Simulation summary

| Formula | Symmetry | Method | Remark | Magnetization M [μ_B/atom] | experimental value |
|---|---|---|---|---|---|
| CsCl-type LuPd | Pm-3m | rVV10 | - | 0.00 | - |
| Ba₂CuTeO₆ | C2/m | AM05 | in its own antiferromagnetic order | 0.00 | - |
| C15 ZrCo₂ | - | vdW-DF3-opt2 | - | 0.00 | - |
| Ir3Ge7-type molybdenum antimonide | - | AM05 | - | 0.00 | - |
| TlAgSe₂ | P3̄1m | DFT-PBE | - | 0.00 | - |
| cubic Laves phase ScCo₂ | - | DFT (LDA) | - | 0.00 | - |
| CdCl2-type NiCl2 | R-3m | r2SCANh | in its own antiferromagnetic order | 0.00 | - |
| A15 Nb3Al | Pm-3n | PBE+D3 | - | 0.00 | - |
| ZrAu₂ | I4/mmm | HSEsol | in its own antiferromagnetic order | 0.00 | - |
| LiCrGe₂O₆ pyroxene | - | BLYP | in its own antiferromagnetic order | 0.00 | - |
| trimanganese tetraoxide | I4₁/amd | r2SCAN+D3 | D3 may have made this false; in its own antiferromagnetic order | 0.00 | saturation moment per atom 0.264 μB (body-centred tetragonal) |
| LaV₂Al₂₀ | Fd3̄m | MS2 | - | 0.00 | - |
| A15 Cr3Ga | Pm-3n | r2SCAN+D3 | in its own antiferromagnetic order | 0.00 | - |
| CuMnO2 | C2/m | rev-vdW-DF2 | in its own antiferromagnetic order | 0.00 | - |
| CsGdCdSe₃ | Cmcm | AM05 | in its own antiferromagnetic order | 0.00 | - |
| monazite europium(III) phosphate | - | optB86b-vdW | - | 1.00 | - |
| lutetium manganite | P6₃cm | optB86b-vdW | - | 0.27 | - |
| Ba₂EuSbO₆ | Fm3̄m | revPBE | - | 0.60 | - |
| Ce₁₅B₈N₂₅ | R3̄c | hybrid DFT (HSE06) | - | 0.19 | - |
| shandite Co₃Sn₂S₂ | - | RPBE | - | 0.14 | saturation moment per atom 0.1329 μB (shandite, magnetometry) |
| CsCl-type TiCo | - | revTPSS | - | 0.45 | - |
| kagome metal CsTi₃Bi₅ | - | RPBE | - | 0.00 | - |
| beta′-Ni₂TiAl | - | DFT-PBEsol | - | 0.00 | - |
| KYbSiS4 | P21 | hybrid DFT (HSE06) | in its own antiferromagnetic order | 0.00 | - |